Computed values

rev-vdW-DF2 gives vanadium at the Mo position (site 2 of 2) in ordered W₀.₂₅Mo₀.₇₅Te₂ [P6̄m2, no. 187] (site fraction 1/9) a unit-cell edge length a of 3.542 angstrom, a lattice parameter c of 27.93 angstrom, a mean distance between the dopant and its 6 nearest neighbours of 2.693 angstrom and a ΔV/V (per-atom volumes) of -0.450 %. PBE gives ordered Mg₀.₅Zn₀.₅O [Pmn2₁, no. 31] a unit-cell edge length a of 3.302 angstrom, a lattice parameter b of 5.673 angstrom, a lattice parameter c of 5.243 angstrom, a mass per unit volume of 4.115 g/cm3, an average nearest-neighbor distance ⟨d_NN⟩ of 1.990 angstrom and a smallest interatomic separation of 1.985 angstrom. PBEsol predicts that N_C (site 1 of 2) in 4H-silicon carbide (site fraction 1/16) has a unit-cell edge length a of 3.078 angstrom, a lattice parameter c of 10.04 angstrom, a mean distance between the dopant and its 4 nearest neighbours of 1.915 angstrom and a ΔV/V (per-atom volumes) of -0.567 %. r2SCAN predicts that In_Mg (site 2 of 2) in ordered Cd₀.₂₅Mg₀.₅Zn₀.₂₅Te [Cm, no. 8] (with 12.5% indium) has a unit-cell edge length a of 16.83 angstrom, a lattice parameter b of 4.522 angstrom, a lattice parameter c of 7.924 angstrom, a mean distance between the dopant and its 4 nearest neighbours of 2.947 angstrom and a ΔV/V (per-atom volumes) of 1.258 %. r2SCAN gives AgCuPO4 [P21/c] a unit-cell edge length a of 7.790 angstrom, a lattice parameter b of 5.580 angstrom and a lattice parameter c of 7.603 angstrom. PBE predicts that B_Ge in Si₄GeC₃ [P4̄3m, no. 215] (site fraction 1/4) has a unit-cell edge length a of 4.626 angstrom, a mean distance between the dopant and its 4 nearest neighbours of 1.928 angstrom and a ΔV/V (per-atom volumes) of -3.759 %. PBEsol gives Mo_Fe in LiFeP [P4/nmm, no. 129] (site fraction 1/8) a unit-cell edge length a of 3.671 angstrom, a lattice parameter c of 5.982 angstrom, a mean distance between the dopant and its 4 nearest neighbours of 2.357 angstrom and a ΔV/V (per-atom volumes) of 2.572 %. PBE gives C_N (site 4 of 4) in ScAl₅N₆ [R3, no. 146] (site fraction 1/12) a unit-cell edge length a of 5.624 angstrom, a lattice parameter c of 14.95 angstrom, a mean distance between the dopant and its 4 nearest neighbours of 2.042 angstrom and a ΔV/V (per-atom volumes) of 1.092 %. r2SCAN predicts that B_Si (site 3 of 5) in ordered Sn₀.₃₇₅Si₀.₆₂₅ [P3m1, no. 156] (site fraction 1/20) has a unit-cell edge length a of 4.084 angstrom, a lattice parameter c of 13.63 angstrom, a mean distance between the dopant and its 4 nearest neighbours of 2.245 angstrom and a ΔV/V (per-atom volumes) of -2.744 %. PBEsol predicts that Cd substituting for Al in rhombohedral LaAlO3 [R-3c] (1 in 8) has a unit-cell edge length a of 5.443 angstrom, a lattice parameter c of 13.18 angstrom, a mean distance between the dopant and its 6 nearest neighbours of 2.135 angstrom and a ΔV/V (per-atom volumes) of 4.457 %. PBE+D3(BJ) predicts that 1T-tin diselenide [P3̄m1, no. 164] has a unit-cell edge length a of 3.841 angstrom, a lattice parameter c of 6.005 angstrom, a mass per unit volume of 5.988 g/cm3, an average nearest-neighbor distance ⟨d_NN⟩ of 2.732 angstrom and an average distance from Se to its 3 nearest neighbors of 2.732 angstrom. As measured, it has a = 3.811, c = 6.137 Å (powder X-ray diffraction) and a density of 6.01 g/cm³ (trigonal). r2SCAN gives Al_Sn (site 1 of 2) in ordered Sn₀.₂₅Ge₀.₇₅ [Pmn2₁, no. 31] (site fraction 1/8) a unit-cell edge length a of 4.126 angstrom, a lattice parameter b of 13.65 angstrom, a lattice parameter c of 7.208 angstrom, a mean distance between the dopant and its 4 nearest neighbours of 2.475 angstrom and a ΔV/V (per-atom volumes) of -1.538 %. PBEsol gives Sr₂TiMoO₆ [I4/m, no. 87] a unit-cell edge length a of 5.543 angstrom and a lattice parameter c of 7.843 angstrom. PBEsol predicts that Pb2ScNbO6 [Amm2] has a unit-cell edge length a of 8.030 angstrom, a lattice parameter b of 5.792 angstrom and a lattice parameter c of 5.894 angstrom. PBE predicts that CoNiSi₂ [Pmc2₁, no. 26] has a unit-cell edge length a of 3.138 angstrom, a lattice parameter b of 5.822 angstrom, a lattice parameter c of 5.239 angstrom, a mass per unit volume of 6.032 g/cm3, an average nearest-neighbor distance ⟨d_NN⟩ of 2.278 angstrom and a smallest interatomic separation of 2.262 angstrom. PBEsol predicts that Li_Ni (site 4 of 4) in MnFe₂Ni₉ [P4/mmm, no. 123] (with 5.56% lithium) has a unit-cell edge length a of 3.508 angstrom, a lattice parameter c of 10.43 angstrom, a mean distance between the dopant and its 12 nearest neighbours of 2.469 angstrom and a ΔV/V (per-atom volumes) of 0.139 %.